According to PET-OMat-S (machine-learned potential), Hf3C2N in No. 139 has a mean atomic volume of 12.2 Å^3/atom.
According to r²SCAN+rVV10, a (0001) slab of ordered Si0.5Sn0.5 in No. 187 (21.1 Å film, hydrogen-capped) has an electron affinity of 4.16 eV.
In the lab, SnO2 (rutile, P42/mnm) shows an ionisation energy of 8.5 eV. According to DFT-r2SCAN, the (001) surface of rutile SnO2 in P42/mnm (4.9 Å film) has an IP of 6.53 eV.
According to DFT-PBEsol, Sn incorporated on the P sublattice in Ga3PAs2 in No. 44 (1 in 5) has a computed largest gap near EF of 0.418 eV and a computed gap between the highest occupied and lowest unoccupied levels of 0.000 eV.
At the DFT (LDA) level, a (100) slab of TiSi (titanium monosilicide) in No. 65 (9.0 Å film) (remark: doubtful: it includes the strain energy of another functional's geometry) shows a specific surface energy of 1.94 J/m².
According to DFT-PBE, Se incorporated on the I sublattice in wurtzite cuprous iodide (1 in 18) has a substitution energy of 0.21 eV.
At the DFT-PBE level, a (010) slab of MnP-type nickel monosilicide in No. 62 (6.8 Å film) shows a specific surface energy of 1.84 J/m².
At the DFT-PBE level, Na3Au in No. 225 (remark: doubtful: the cell and its end members may not have kept one structure) shows a ΔH_mix from the Im-3m end members Au and Na of -194.4 meV per atom.